Calculated properties

crystal	space group	case	measured	theory	remark	result
Ba₂CaPbSe₄	P2/m	-	-	PBEsol	doubtful	effective mass of electrons 0.44 m₀
CuInNi₂	P4/mmm	-	-	LDA	-	E_f -0.11 eV/atom
Al₄NSb₃	Cm	-	-	LDA	-	density of states N(E) averaged over approximately EF ± 0.4 eV 0.234 states/eV per atom
aluminum nitride	P4₂/mnm	(110) biaxial strain, ε = +1%	unstrained AlN (P63mc): refractive index = 2.15 (at 413.3 nm)	HSE06+BSE	-	refractive index n at 589 nm with electron-hole interaction 2.173
BaCu₃O₄	Cmmm	-	-	optB86b-vdW	-	theoretical VBM–CBM gap 0.00 eV
PbCdSn2S4	C2/m	-	-	HSE06	-	theoretical minimum direct band gap 1.438 eV
wurtzite mercury sulfide	-	-	HgS (F-43m): volume = 25.05 Å³/atom (diffraction)	PET-OMAD-S (machine-learned potential)	-	cell volume per atom 25.3 Å3/atom
rock-salt zinc oxide	-	-	ZnO (P63mc): highest zone-centre phonon = 552 cm⁻¹ (the silent B1 mode, at 10 K, by inelastic neutron scattering, on a single crystal)	PBEsol	without LO-TO splitting	highest Γ-point phonon frequency 238 cm⁻¹
Y2AlInO6	Cm	-	-	r2SCAN	-	cell volume per atom 12.8 Å3/atom
CdIn₂Se₂Te₂	C2	-	-	r2SCAN	without LO-TO splitting	highest Γ-point phonon frequency 198 cm⁻¹
HfNb3Si2C6	P3m1	-	-	HSE06	-	E_f 0.03 eV/atom
SScSeY	Pm	-	-	BEEF-vdW	-	density of states N(E) averaged over approximately EF ± 0.4 eV 0.474 states/eV per atom; excess enthalpy over a mechanical mixture of R3m YScSe₂ and R3m YScS₂ 7.065 meV per atom
AuPd2	Fm-3m	-	-	PBEsol	-	density of states N(E) averaged over approximately EF ± 0.4 eV 1.757 states/eV per atom; maximum zone-centre phonon frequency ω_max of the modelled cell 201.4 cm⁻¹
BPTa₂	P6₃/mmc	-	-	PBEsol	-	cell volume per atom 13.7 Å3/atom
Au₄ScSn	P6/mmm	using the YAu₄Sn cell parameters	-	HSEsol	-	theoretical VBM–CBM gap 0.00 eV
BaPt₂ScZn	I4̄m2	-	-	LDA	-	density of states N(E) averaged over approximately EF ± 0.2 eV 0.584 states/eV per atom